At the r²SCAN+rVV10 level, LaNCl<sub>3</sub> in P-1 shows a cell volume per atom of 29.0 Å3/atom.
At the r²SCAN+U level, CoTi<sub>3</sub>Sn<sub>2</sub>(PO<sub>4</sub>)<sub>6</sub> in P1 shows a cell volume per atom of 13.0 Å3/atom.
According to r²SCAN+rVV10, Li<sub>2</sub>HgPuCl<sub>8</sub> in P2/m has a cell volume per atom of 24.2 Å3/atom.
According to DFT (r2SCAN), La<sub>2</sub>CoGa<sub>4</sub>Sn<sub>2</sub> in I4/mmm has a cell volume per atom of 21.5 Å3/atom.
According to DFT (r2SCAN), Sc<sub>3</sub>Ti<sub>3</sub>In<sub>2</sub> in Pm has a cell volume per atom of 20.9 Å3/atom.
According to DFT (r2SCAN), K<sub>2</sub>MnCr<sub>2</sub>S<sub>6</sub> in C2/m has a cell volume per atom of 21.6 Å3/atom.
As measured, MgCl2·12H2O (P21/c) has a volume of 10.68 Å³/atom (150 K, diffraction). According to r²SCAN+rVV10, MgCl2·12H2O in P21/c has a cell volume per atom of 10.2 Å3/atom.
According to r²SCAN+rVV10, Y<sub>5</sub>PSe<sub>5</sub> in C2/m has a cell volume per atom of 25.3 Å3/atom.
At the DFT (r2SCAN) level, MoO(P2O7) in P21/c shows a cell volume per atom of 14.5 Å3/atom.
At the DFT (r2SCAN) level, Rb<sub>2</sub>Nb(IO<sub>3</sub>)<sub>6</sub> in R-3 shows a cell volume per atom of 16.5 Å3/atom.
At the DFT (r2SCAN) level, Sc<sub>6</sub>Pd<sub>5</sub>Zn in Cmmm shows a cell volume per atom of 18.0 Å3/atom.
According to r²SCAN+rVV10, FrBi<sub>2</sub>S<sub>4</sub> in P-1 has a cell volume per atom of 29.7 Å3/atom.